Calculated properties

PtPd3 intermetallic [I4/mmm, tetragonal] was studied in r2SCAN meta-GGA, where its resistivity ρ at 300 K equals 13.3 μΩ-cm.
Within SG4, Ca4AgZn intermetallic [P4/mmm, tetragonal] is found to have an average volume per atom of 29.7 Å³/atom.
Cs2Al2Sb2S [C2/m, monoclinic] was studied in TM, where its enthalpy of formation equals -0.66 eV atom⁻¹.
Ti3Ir2ZnGaAl2 [Amm2] was studied in SevenNet-l3i5 (machine-learned potential) (remark: without LO-TO splitting), where its ω_max(Γ) equals 322 cm⁻¹.
Al2Sn2Se3S [Fmm2, orthorhombic] (-4.5% axial strain in the [010] direction) was studied in DFT (PBEsol), where its density of electronic states g(E) within roughly 0.2 eV on either side of the Fermi level equals 0.229 states/eV per atom, its strain-induced change in total energy equals 5.718 meV atom⁻¹ and its uniaxial normal stress (compression negative) equals -1.931 GPa.
Within r2SCAN meta-GGA, MoV [Pm-3m] (remark: without LO-TO splitting) is found to have an ω_max(Γ) of 297 cm⁻¹.
Within DFT-LDA, HfZrSn intermetallic [I4mm, tetragonal] is found to have a density of electronic states g(E) within roughly 0.2 eV on either side of the Fermi level of 0.626 states/eV per atom and a Fermi-surface average of v_F of 2.922 10⁵ m/s.
Within PBEsol+DMFT, AuPdSn intermetallic [F-43m, cubic] (with the lattice vectors of AuInSn) is found to have a highest long-lived on-site d-electron moment in the paramagnetic (PM) phase of 0.020 μB, a maximum instantaneous local moment of a d shell of 0.657 μB and a quasiparticle mass enhancement of 1.021.
ScInAlN3 (scandium indium aluminum nitride) [P3m1, trigonal] ((0001) in-plane biaxial strain of +2%) was studied in OFR2, where its average volume per atom equals 11.1 Å³/atom.
Cu3SbTe4 [I-42m, tetragonal] was studied in r2SCAN+D3(BJ), where its average volume per atom equals 27.3 Å³/atom.
Ge4RuP4 [P1] was studied in r2SCAN meta-GGA, where its enthalpy of formation equals -0.26 eV atom⁻¹.
kesterite copper cadmium germanium sulfide was studied in PBEsol+D3, where its m_h* (harmonic average over directions) equals 0.227 m_e.
Within PBEsol+D3(BJ), LaLuAg2Cu2Zn6 [Imm2] (remark: doubtful: it includes the strain energy of another functional's geometry) is found to have an enthalpy of formation of -0.22 eV atom⁻¹.
Within DFT-LDA, hexagonal-diamond germanium (strained +4.5% in shear between [0001] and [11-20]) is found to have a lowest optical-branch frequency at the BZ center (negative for an imaginary mode) of 51.24 cm⁻¹.
Within PET-MAD-S 1.6 (machine-learned potential), W2IrPt intermetallic [P4/mmm, tetragonal] (remark: without LO-TO splitting) is found to have an ω_max(Γ) of 188 cm⁻¹.
Li2CdGeSe2Te2 [C2] was studied in r2SCAN meta-GGA, where its static ε_r equals 9.4.
ordered HgS0.375Se0.625 [R3m, rhombohedral] was studied in PET-OMat-S+D3(BJ) (machine-learned potential), where its bulk elastic modulus equals 50 GPa.
Within r2SCAN meta-GGA, Sb2Te3 (antimony telluride) [Fdd2, orthorhombic] is found to have an enthalpy of formation of -0.04 eV atom⁻¹. In experiments on Sb2Te3 (rhombohedral, R-3m), the formation enthalpy is -56.5 kJ/mol (298 K).
Within AM05, ordered AlP0.25Sb0.75 [Amm2, orthorhombic] is found to have a theoretical band gap of 0.40 eV.
CaF2 (calcium fluoride) [Pnnm, orthorhombic] was studied in MS-PBEl, where its enthalpy of formation equals -3.81 eV atom⁻¹. Experiment gives CaF2 (Fm-3m) a formation enthalpy of -1219.6 kJ/mol.
Within HISS, ZnCoP2O7 [P1, triclinic] is found to have a magnetic moment of 0.27 Bohr magnetons per atom.
Within DFT (PBEsol), BSi2As [I-42d, tetragonal] is found to have an enthalpy of formation of -0.06 eV atom⁻¹.
Within BLYP, InVO4 [Cmcm] (remark: without LO-TO splitting) is found to have an ω_max(Γ) of 893 cm⁻¹. Experimentally, it has a highest zone-centre phonon of 918 cm⁻¹ (Raman).
RbGeSbI6 [P312, trigonal] was studied in r2SCAN meta-GGA, where its density ρ equals 4.082 g/cm3, its average nearest-neighbor distance ⟨d_NN⟩ equals 3.091 Å, its unit-cell edge length a equals 7.758 Å, its c-axis length equals 8.126 Å and its mean distance between the rubidium site and the 6 closest atoms equals 3.668 Å.